Compound  Space group  Case  Theory  Remark  Result  observed
CuNi4Zn5  P4/mmm  -  PBEsol  -  density of states within about 0.2 eV of the Fermi level 0.335 states/eV per atom; shear modulus (Hill average) 65.72 GPa; Young's modulus (Hill average) 173.9 GPa; elastic constant C11 245.7 GPa; elastic constant C12 97.74 GPa; elastic constant C13 150.6 GPa  -
Hf2N2Ti  R-3m  +2.25% shear, axes [0001] and [1-100]  r2SCAN  doubtful: the average over energy may be far from the value at the Fermi level itself, and can even change the other way  density of states within about 0.2 eV of the Fermi level 0.406 states/eV per atom  -
Nb2VW  Fm-3m  -  HSE06  -  density of states within about 0.2 eV of the Fermi level 1.048 states/eV per atom; mean Fermi velocity 6.022 10⁵ m/s  -
CGe2Sn3  I-4m2  under uniaxial strain of +2% in the [001] direction, other dimensions fixed  PBEsol  -  density of states within about 0.2 eV of the Fermi level 0.186 states/eV per atom; energy relative to the unstrained cell 2.961 meV/atom; uniaxial stress, positive in tension 1.959 GPa  -
CGeSn6  P3m1  -  revTPSS  -  density of states within about 0.2 eV of the Fermi level 0.344 states/eV per atom  -
La2MgOY  P4/mmm  -  HSEsol  -  density of states within about 0.2 eV of the Fermi level 0.723 states/eV per atom  -
AlBaCuPd  R3m  -  HSE06  -  density of states within about 0.2 eV of the Fermi level 0.444 states/eV per atom; mean Fermi velocity 6.599 10⁵ m/s; elastic constant C11 101.3 GPa; elastic constant C12 51.76 GPa; elastic constant C13 22.39 GPa; elastic constant C33 73.40 GPa  -
MgPt2Y  Fm-3m  -  vdW-DF-C09  -  density of states within about 0.2 eV of the Fermi level 0.468 states/eV per atom; mean Fermi velocity 7.652 10⁵ m/s  -
AsIn3NSb  P3m1  under uniaxial strain of +1% in the [1-100] direction, other dimensions fixed  TM  -  density of states within about 0.2 eV of the Fermi level 0.169 states/eV per atom  -
Mo  Fddd  -  PBEsol  -  density of states within about 0.2 eV of the Fermi level 0.740 states/eV per atom; mean Fermi velocity 5.151 10⁵ m/s; shear modulus (Hill average) 82.42 GPa; Young's modulus (Hill average) 223.9 GPa; Poisson's ratio (Hill average) 0.358; longitudinal speed of sound in a polycrystal 6.049 km/s  Mo (Im-3m): shear modulus = 122.9 GPa, Young's modulus = 324 GPa (wire), Poisson's ratio = 0.31 (polycrystal, 295 K), longitudinal speed of sound = 6.25 km/s (polycrystal, 295 K)
rock salt ScSe  Fm-3m  -  r2SCAN  -  density of states within about 0.2 eV of the Fermi level 0.604 states/eV per atom; mean Fermi velocity 6.646 10⁵ m/s  -
GePt5Si3  Amm2  constrained to the Pt5PdSi3 lattice  LDA  -  density of states within about 0.2 eV of the Fermi level 0.344 states/eV per atom  -